DFT results

When O4 Ti1 V1 [I-4m2, no. 119] (external pressure of 12 GPa) is calculated with PBEsol, the volume is 10.1 Å³/atom.
We ran r2SCAN on TiNb2TaC4 [P2/m] (-0.8% biaxial strain in the (010) plane) and found that its volume is 10.8 Å³/atom.
We ran PBEsol on Ba1 Mn2 P2 [I4/mmm, no. 139] (remark: not the ground state) and found that its volume is 18.4 Å³/atom. As measured, Ba1 Mn2 P2 (I4/mmm) has a volume of 21.29 Å³/atom (diffraction).
When ZrTiSi2 [Pmmm] (at 12 GPa) is calculated with PBE, the volume is 15.0 Å³/atom.
We ran SCAN on LiGe [Immm] and found that its volume is 19.3 Å³/atom. Experimentally, LiGe (I41/a) has a volume of 17.23 Å³/atom (293 K, diffraction).
When Al2 La1 O6 Y1 [I-42m, no. 121] (ε_[001] = -1.5%, uniaxial) is calculated with r2SCAN, the volume is 10.5 Å³/atom.
We ran PBE on Al1 In3 Sb4 [R3m, no. 160] and found that its volume is 34.7 Å³/atom.
We ran PBE+D3 on orthorhombic silicon(IV) sulfide (ε_[010] = -0.75%, uniaxial) and found that its volume is 24.5 Å³/atom. When unstrained SiS2 (Ibam) is measured, the volume is 24.65 Å³/atom (diffraction).
When GaIn2AsSb2 [P3m1] is calculated with PBE, the volume is 32.0 Å³/atom.
When Ge1 Pd1 Pt1 Si1 [P21/m, no. 11] (-0.5% (100) biaxial strain) is calculated with optB88-vdW, the volume is 16.4 Å³/atom.
We ran r2SCAN on thallium bismuth diselenide [R-3m, no. 166] (external pressure of 1.5 GPa) and found that its volume is 29.1 Å³/atom.
We ran GFN1-xTB (tight binding) on wurtzite SiGe [P63mc] and found that its volume is 23.2 Å³/atom.
When Hf3 Mo3 Sn2 [R32, no. 155] (-2.4% (11-20) biaxial strain) is calculated with SevenNet-l3i5 (machine-learned potential), the volume is 18.5 Å³/atom.
When O8 Si3 Sn1 [Immm, no. 71] is calculated with r2SCAN, the volume is 8.9 Å³/atom.
When Hf2 O7 S1 Si2 [Cm, no. 8] is calculated with PBE, the volume is 12.6 Å³/atom.
When Ga1 In3 O6 [R3, no. 146] is calculated with PET-OMAD-S (machine-learned potential), the volume is 11.9 Å³/atom.
When C5 Ge1 Pb5 Sn1 [Cm, no. 8] (+1% (001) biaxial strain) is calculated with PBEsol, the volume is 20.1 Å³/atom.
We ran PBEsol on Hf1 Si8 Ta1 Ti2 [Pm, no. 6] (external pressure of 4 GPa) and found that its volume is 14.2 Å³/atom.
When PtNi3Si4 [Pm] (-1.5% biaxial strain in the (001) plane) is calculated with PET-OMat-S (machine-learned potential), the volume is 12.8 Å³/atom.
When C1 Fe2 Te1 [Pmc21, no. 26] is calculated with PBEsol, the volume is 12.2 Å³/atom.
When In5GaPAs5 [P3m1] (-1.5% biaxial strain in the (0001) plane) is calculated with PET-OMat-S+D3(BJ) (machine-learned potential), the volume is 26.6 Å³/atom.
We ran PBE on Ni1 Pt1 Si2 [Pmn21, no. 31] (+1.6% (100) biaxial strain) and found that its volume is 14.0 Å³/atom.
When Al2 Ga3 In1 N6 [Pm, no. 6] (ε_[010] = +2%, uniaxial) is calculated with SevenNet-l3i5 (machine-learned potential), the volume is 12.1 Å³/atom.
We ran r2SCAN on N1 Rh1 Ru3 [Pm-3m, no. 221] and found that its volume is 12.5 Å³/atom.